DFT results

| Crystal | Space group | System | lab value | Functional | Remark | Result |
|---|---|---|---|---|---|---|
| SnAl₂ZnN₄ | Pm | - | - | GGA-PBEsol | - | transverse elastic wave velocity in the polycrystal 4.099 km s⁻¹; θD^el 595.8 K |
| HfZr2S5Se | P3m1 | - | - | rVV10 | without LO-TO splitting | top zone-centre optical mode 327 cm^-1 |
| CaMnC2O6 | R-3 | - | - | GGA-PBEsol | - | magnetic moment 0.50 μB/atom |
| AuNa₄IBrCl | P2/m | -0.8% uniaxial strain along [001] | - | r²SCAN | - | first-shell Au bond distance (max.) 3.030 Å; avg. transverse strain εT 0.239 % |
| Mo₄TaN₅ | Amm2 | - | - | r²SCAN+SOC | - | formation enthalpy -0.59 eV per atom |
| Cl₃F | Cmc2₁ | - | - | sX-LDA | - | calculated band gap 3.94 eV |
| Co₂RuNb | P4/mmm | +1.5% shear strain between [001] and [110] | - | HSE | without LO-TO splitting | top zone-centre optical mode 258 cm^-1 |
| diniobium pentoxide | Ama2 | - | Nb2O5 (C2/c): volume = 11.91 Å³/atom (diffraction) | HSE | - | mean atomic volume 22.6 A^3/atom |
| CaBaLi₂As₂ | P3̄m1 | - | - | LDA | - | hole effective mass (harmonic mean over directions) 0.170 mₑ; shear modulus (VRH average) 36.29 GPa; Hill-averaged Young's modulus 86.84 GPa; C11 102.6 GPa; C12 20.54 GPa |
| magnesium indium selenide | I422 | - | - | optB88-vdW | - | mean atomic volume 27.5 A^3/atom |
| MoScN₃ | Cmcm | - | - | r²SCAN | - | calculated band gap 0.61 eV |
| SnAu₇ | Fm3̄m | - | - | r²SCAN | - | lowest zone-centre optic mode frequency (negative when imaginary) 31.34 cm^-1 |
| dipotassium tetrachloroplatinate | P4/mmm | - | - | GGA-PBEsol | - | C33 23.90 GPa; C44 7.37 GPa; νH 0.258; longitudinal wave speed cL in a polycrystal 2.705 km s⁻¹; transverse elastic wave velocity in the polycrystal 1.545 km s⁻¹; θD^el 167.3 K |
| SnAu₂ | I4/mcm | - | - | LDA | - | formation enthalpy -0.10 eV per atom |
| PtCaBaO₃ | C2/m | - | - | GGA-PBEsol | - | transverse elastic wave velocity in the polycrystal 2.584 km s⁻¹; θD^el 347.8 K |
| TaYN₂O | Fmm2 | - | - | GGA-PBEsol | - | hole effective mass (harmonic mean over directions) 0.452 mₑ |
| CaRbSbCl₆ | P312 | - | - | r²SCAN0 | - | calculated band gap 5.36 eV |
| Zn₂CuBa | R3m | - | - | OFR2 | - | mean atomic volume 22.7 A^3/atom |
| Ba2Au3Ge | Pmm2 | - | - | PBEsol+D3(BJ) | doubtful: it relaxed to a cell whose proportions differ from the given one's by over 8% | mean atomic volume 25.2 A^3/atom |
| NiTiSi | P6̄2m | - | - | LDA | - | density of electronic states g(E) within roughly 0.2 eV on either side of the Fermi level 0.663 states/eV per atom |
| AlPtY₂ | Amm2 | - | - | BEEF-vdW | - | formation enthalpy -0.82 eV per atom |
| Al₂TaHf | Cmmm | - | - | r²SCAN | - | mass per unit volume 9.817 g/cm3; mean nearest-neighbour (NN) spacing 2.904 Å; cell length a 5.809 Å; lattice parameter b 8.290 Å; cell length c 2.904 Å; average Hf-site bond length (12 nearest neighbors) 2.913 Å |
| CdCaO₂ | R3̄m | - | - | GGA-PBEsol | - | B0 129 GPa |
| MoLi₃O₃F₃ | R3 | +2% biaxial strain in the (0001) plane | - | GGA-PBEsol | - | calculated direct gap Eg,dir 4.164 eV |